DFT results

Q: What does MACE-MPA-0+D3(BJ) (machine-learned potential) give for Si2CN4 in Aea2 (+2.4% biaxial strain in the (001) plane)?
A: The energy relative to the unstrained cell is 19.58 meV/atom and the mean in-plane stress, positive in tension is 9.481 GPa.

Q: What does SevenNet-0 (machine-learned potential) give for ZrTa2C3 in P2_1/m, monoclinic ([001] axis strained uniaxially by -0.5%)?
A: The volume is 11.8 Å³ per atom.

Q: What does PBE0@PBE give for K2ZnZrO4 in F-43m, cubic?
A: The theoretical smallest direct gap is 4.312 eV.

Task: estimate the LDA result for AlIn3N4 in Pm-3m, cubic.
Answer: bulk modulus 204 GPa

Task: estimate the AM05 result for MgBi2SnO6 in R3.
Answer: mean electron effective mass 0.95 electron masses

Q: What does PBE give for BaVO2S in Pmm2, orthorhombic ([010] axis strained uniaxially by +2.25%)?
A: The density of states within about 0.2 eV of the Fermi level is 0.442 states/eV per atom, the spin polarisation near the Fermi level is 88.92 %, the largest spin moment on one atom is 0.915 μB and the uniaxial stress, positive in tension is 1.134 GPa.

Q: What does PW91 give for ZrSiS4 in Cmmm?
A: The volume is 20.3 Å³ per atom.

Task: estimate the SevenNet-0 (machine-learned potential) result for PbSiGe2 in P-4m2, tetragonal ([110] axis strained uniaxially by -3%) (remark: doubtful: it relaxed to a cell whose proportions differ from the given one's by over 8%).
Answer: volume 27.4 Å³ per atom

Q: What does r²SCAN give for Na2La2Cr3O10 in Immm, orthorhombic?
A: The net magnetic moment is 0.35 μB per atom.

Q: What does r²SCAN give for CoNiAl2 in P4/mmm, tetragonal (in the CoPtAl2 lattice)?
A: The theoretical band gap is 0.00 eV.

Q: What does PBEsol give for Fe7Ni in P-6m2, hexagonal (uniaxial ε_[0001] = -3%, ε_⊥ = 0)?
A: The net magnetic moment is 0.12 μB per atom.

Task: estimate the HSE06@PBE result for sulfur (S) in P3_221, trigonal.
Answer: theoretical band gap 3.49 eV
In the lab, S (Fddd) shows a band gap of 2.65 eV (direct).

Q: What does PBEsol give for CuSn3 in P6_3/mmc, hexagonal (in the CuIn3 lattice) (remark: doubtful)?
A: The density of states within about 0.2 eV of the Fermi level is 0.516 states/eV per atom.

Task: estimate the PBE+D3(BJ) result for Sn2S3Se in P3m1, trigonal (+1.5% isotropic strain within the (11-20) plane).
Answer: volume 24.0 Å³ per atom

Q: What does PBE give for InGaTe3 in Cc, monoclinic (in the InSbTe3 lattice)?
A: The theoretical smallest direct gap is 0.621 eV.

Task: estimate the AM05 result for L12 Ni3Au.
Answer: net magnetic moment 0.39 μB per atom
When Ni0.75Au0.25 (alloy, Fm-3m) is measured, the saturation moment per atom is 0.32 μB (quenched solid solution, from saturation magnetisation extrapolated to 0 K).

Task: estimate the PBE result for Mn3CuAu2Sn2 in Amm2, orthorhombic ([100] axis strained uniaxially by +1%).
Answer: net magnetic moment 1.29 μB per atom

Task: estimate the MACE-MPA-0 (machine-learned potential) result for Mn2SnMoO7 in Cm, monoclinic (+2% isotropic strain within the (001) plane) (remark: doubtful: it relaxed to a cell whose proportions differ from the given one's by over 8%).
Answer: volume 15.2 Å³ per atom

Task: estimate the PBE result for rock-salt calcium telluride.
Answer: hole mass (harmonic mean over directions) 0.326 m_e

Q: What does PBE give for WMo2S4Se2 in P3m1 (+2.25% uniaxial strain along [1-100], other dimensions held)?
A: The hole mass (harmonic mean over directions) is 0.870 m_e.

Task: estimate the PET-OMat-S (machine-learned potential) result for Si2CGe in P3m1, trigonal ([0001] axis strained uniaxially by -3.6%).
Answer: energy relative to the unstrained cell 13.73 meV/atom and uniaxial stress, positive in tension -7.791 GPa

Task: estimate the PBEsol result for rhodium silicide (RhSi) in P2_1/c, monoclinic ([001] axis strained uniaxially by -1.2%).
Answer: theoretical band gap 0.00 eV

Q: What does PBEsol give for hexagonal close-packed silver?
A: The density is 10.76 g/cm³, the mean distance to the nearest neighbour is 2.852 Å, the lattice constant a is 2.852 Å, the lattice constant c is 4.728 Å and the mean distance from the Ag site to its 12 nearest neighbours is 2.866 Å.
Measurements on it find a = 2.93, c = 4.79 Å (diffraction). Measurements on Ag (Fm-3m) find a density of 10.5 g/cm³ (bulk).

Task: estimate the PBEsol result for TaNb5P6 in R32, rhombohedral (pressure: 3 GPa).
Answer: density of states within about 0.4 eV of the Fermi level 0.281 states/eV per atom